Simulation summary

1. Al5P2AsSb2 (I-4m2): GW (G0W0 from r2SCAN) computed bandgap energy 1.63 eV
2. Al6InN7 (R3m): DFT-PBEsol computed bandgap energy 1.37 eV
3. 4H-silicon carbide: WC computed bandgap energy 2.15 eV; vs experiment: band gap 3.26 eV (4H, indirect)
4. In2RbKAs2O (Cm), +1.5% [010]/[100] shear strain: DFT-HSE06 computed bandgap energy 1.46 eV
5. Zn5S3Te2 (C2), -3% uniaxial strain along [010]: DFT-HSE06 computed bandgap energy 2.54 eV
6. Cs2Au2Zn2TeSe3 (Cm): DSH computed bandgap energy 3.38 eV
7. ordered Mg0.25Cd0.25Zn0.5 (I4/mmm): HSE12 computed bandgap energy 0.00 eV
8. TiZrSe3Te (P3m1): OFR2 computed bandgap energy 0.00 eV
9. ZrLaSi3 (P6_3/mmc), same cell size and shape as LaTaSi3: DFT-HSE06 computed bandgap energy 0.00 eV
10. InSr2NaI2Br4 (P1): DD-r2SCANH computed bandgap energy 5.28 eV
11. ScZrNiZn (P4mm): LDA+SOC computed bandgap energy 0.00 eV
12. Ta2Mn (I4/mcm): HISS computed bandgap energy 0.00 eV
13. rhombohedral potassium niobate (R3m), biaxially strained by +2% in the (11-20) plane: HSE12s computed bandgap energy 3.95 eV
14. CdPSeS2 (C2/m): HSE06+D3 computed bandgap energy 2.62 eV
15. ZnNaRbF6 (P312): DFT-HSE06 (remark: doubtful: a missing or small moment may come from starting with too little spin, or none) computed bandgap energy 0.00 eV
16. Li2BaSnTe2Se2 (Fmm2), on the lattice of Li2SrSnTe2Se2: DFT-HSE06 computed bandgap energy 1.74 eV
17. SrPbF6 (R-3m), on the lattice of SrGeF6: DFT-PBEsol computed bandgap energy 3.33 eV
18. AgHI2 (I4/mcm), same cell size and shape as KHI2: DD-r2SCANH computed bandgap energy 2.58 eV
19. Cu2HgSnS4 (I-42m), +2% uniaxial strain along [110]: HISS computed bandgap energy 1.29 eV; vs experiment: unstrained Cu2HgSnS4 (I-42m): band gap 0.9 eV (powder, diffuse reflectance)
20. Mg3V2O8 (Cmce): DSH computed bandgap energy 6.80 eV; vs experiment: optical gap 3.85 eV (fundamental absorption boundary, optical absorption)
21. CuGeSbTe (R3m): DFT-r2SCAN computed bandgap energy 0.00 eV
22. CaGeP2O8 (C2/m): B1WC computed bandgap energy 6.02 eV
23. SnAgCuBaGe (Imm2): DFT-PBEsol computed bandgap energy 0.00 eV
24. Hg7S5Te2 (R3m): HSE03 computed bandgap energy 0.00 eV